Simulation summary

RuIr2Ag (space group P3m1); DFT-HSE06; formation energy 0.28 eV atom⁻¹
D03 Fe3Ga; WC; net spin moment 1.54 Bohr magnetons per atom
RbTlBa2Br6 (space group No. 146); WC; cell volume per atom 42.5 Å3/atom
ordered MgS0.5Se0.25Te0.25 (space group No. 38); DFT-PBEsol; cell volume per atom 25.9 Å3/atom
Zr3CuAu2Ga3Sn3 (space group No. 2); DFT (LDA) (remark: doubtful: it includes the strain energy of another functional's geometry); excess enthalpy over a mechanical mixture of Pmmm ZrAuGaSn and Pmmm ZrCuGaSn 4.558 meV per atom
ordered Li0.5Na0.5AgSe (space group No. 164); DFT-PBEsol (remark: without LO-TO splitting); maximum zone-center phonon frequency (no LO-TO splitting) 276 cm^-1
Hf2ZrMoC4 (space group No. 47); DFT-PBEsol (remark: doubtful: the average over energy may be far from the value at the Fermi level itself, and can even change the other way); mean density of states in a window of roughly ±0.2 eV centred on EF 0.368 states/eV per atom
VMnGa2 (space group No. 216); DFT (LDA); cell volume per atom 12.3 Å3/atom
HfRu2Sb2 (space group No. 139); PET-MAD-S 1.6 (machine-learned potential) (remark: without LO-TO splitting); maximum zone-center phonon frequency (no LO-TO splitting) 288 cm^-1
ordered In2SnSe0.5S0.5 (space group No. 82); DFT (LDA); cell volume per atom 31.1 Å3/atom
Rb6Cl2IBr3 (space group C2); DFT-PBEsol; static k value 5.8
MgPb2SnSe2S2 (space group P2/m); SCAN (remark: doubtful: the cell and its end members may not have kept one structure); excess enthalpy over a mechanical mixture of P2/m MgPb2SnS4 and P2/m MgPb2SnSe4 17.91 meV per atom
CaZnSi (space group No. 129); vdW-DF3-opt1; formation energy -0.45 eV atom⁻¹
PdPb2 (space group No. 140); r2SCAN+SOC; cell volume per atom 23.6 Å3/atom [measured: volume = 22.95 Å³/atom (diffraction)]
GeSi3 (space group Cc), +3% uniaxial strain along [100], other dimensions held; DFT-r2SCAN; mean density of states in a window of roughly ±0.2 eV centred on EF 0.050 states/eV per atom; E(ε) − E(0) 9.168 meV per atom; uniaxial tensile stress (negative in compression) 5.058 GPa
CoNi3 (space group I4/mmm); PET-OMat-S (machine-learned potential); elastic stiffness coefficient c44 134.9 GPa; polycrystalline Poisson's ratio ν (Hill average) 0.284; longitudinal wave velocity of the polycrystalline aggregate 5.955 km s⁻¹; isotropic aggregate VS 3.271 km s⁻¹; Debye temperature from elastic wave velocities 491.4 K
HfPd (space group No. 63); BEEF-vdW; cell volume per atom 18.9 Å3/atom
Rb2SnBrI3 (space group No. 71); DFT-PBEsol (remark: doubtful: two programs disagree under PBEsol); average ε∞ 6.041; orientationally averaged refractive index in the long-wavelength limit 2.458
Mn2CoGe (space group No. 216), +3% shear strain between [110] and [001]; DFT (LDA) (remark: doubtful); net spin moment 0.76 Bohr magnetons per atom [measured: unstrained Mn2CoGe (F-43m): saturation moment per atom = 0.7475 μB (polycrystal, 5 K, SQUID)]
ordered ZrTaSi0.25Ge0.75 (space group No. 38); DFT-HSE06; cell volume per atom 18.4 Å3/atom
Sr2SnPbSi (space group No. 6), +1.2% biaxial strain in the (010) plane; r2SCAN+SOC; mean density of states in a window of roughly ±0.2 eV centred on EF 0.371 states/eV per atom; E(ε) − E(0) 2.397 meV per atom; average in-plane normal stress (+ tensile, − compressive) 1.001 GPa
TlSe3Cl (space group No. 160); DFT-r2SCAN (remark: without LO-TO splitting); maximum zone-center phonon frequency (no LO-TO splitting) 310 cm^-1
LiLuNiSn (space group No. 216), -2% biaxial strain in the (001) plane; DFT-HSE06; ρ 9.177 g/cm^3; mean nearest-neighbour distance 2.765 Å; min. Sn–1NN distance 2.765 Å; maximum distance from Sn to its first-shell neighbors 2.765 Å; perpendicular strain ε⊥ along the (001) normal 1.489 %
NaAgC2 (space group No. 123); DFT-r2SCAN; conduction-band effective mass 0.36 m_e